First-principles data

Formula; Symmetry; Case; lab value; Theory; Remark; Result
VSn2S4Se2; C2/m, No. 12; -; -; DFT (LDA); -; "density of states within about 0.2 eV of the Fermi level 0.531 states/eV per atom; spin polarisation near the Fermi level 73.81 %; largest spin moment on one atom 0.998 μB"
La2Fe2P2N; C2/m, No. 12; -; -; DFT (r2SCAN); -; shortest distance between two atoms 1.832 Å
V5RuGa2; P-4m2, No. 115; neutral gallium antisite on the vanadium site (Ga_V) (site 1 of 2), simulation box of 32 atoms; -; DFT (r2SCAN); -; "mean outward shift of the defect site's first shell of neighbours 0.030 Å; largest shift of a host atom 0.049 Å"
ordered BiPTe0.25S0.75; Pm, No. 6; -; -; hybrid DFT (HSE06); doubtful: it includes the strain energy of another functional's geometry; energy of mixing from BiPTe and BiPS in the Pnma structure 22.68 meV/atom
Co9Se8; I4/mmm; neutral Co interstitial, 34-atom cell; -; DFT (r2SCAN); doubtful; "density of states within about 0.4 eV of the Fermi level 0.478 states/eV per atom; spin polarisation near the Fermi level 9.61 %; net spin moment of the cell 0.233 μB; largest spin moment on one atom 1.517 μB"
Mo6Co; I4/mmm, No. 139; -; -; PBEsol+DMFT; -; "largest lasting moment of a d shell in the paramagnet 1.005 μB; largest instantaneous moment of a d shell 1.782 μB; mass enhancement of the quasiparticles 1.871"
TaPd3(100); Pmmn, No. 59; 6.8 Å thick film; -; HISS; -; work function 4.78 eV
Pt5Al; P4/mmm; (110) surface, 3.9 Å film; -; hybrid DFT (HSE06); doubtful; work function 5.48 eV
TiVGe; P4/nmm; (001) surface, 7.0 Å film; -; MVS; -; work function 3.20 eV
HfZr2Se3Te3; Cm, No. 8; -; -; mBEEF; doubtful: it includes the strain energy of another functional's geometry; formation energy -1.17 eV per atom
CdZn2STe2(010); Imm2, No. 44; 12.8 Å thick film; -; hybrid DFT (HSE06); -; electron affinity 3.73 eV
ordered Cu2ZnSiTe3.5Se0.5; P1, No. 1; -; -; PET-OMAD-S (machine-learned potential); -; formation energy -0.15 eV per atom
ordered Cd0.2Zn0.8Se0.8Te0.2(11-20); R3m, No. 160; 4.1 Å thick film; -; SOGGA; -; ionization energy 5.71 eV
ordered Ga0.5Al0.5As(11-20); P-3m1, No. 164; 5.6 Å thick film; -; DFT (PBEsol); doubtful: the cell's symmetry or starting geometry may have kept it from a lower structure; density of states within about 0.2 eV of the Fermi level 0.492 states/eV per atom
Ba2Au; I4/mmm, No. 139; strontium on the barium site (Sr_Ba), 1-in-18 replacement; -; DFT (r2SCAN); -; substitution energy 0.04 eV
CuCrO2; C2/m, No. 12; -; CuCrO2 (R-3m): ordered moment 2.8 μB (for Cr, give or take 0.2, the largest moment of an elliptical helix, at 5 K, by neutron diffraction, on a single crystal); DFT (r2SCAN); -; largest spin moment on one atom 2.808 μB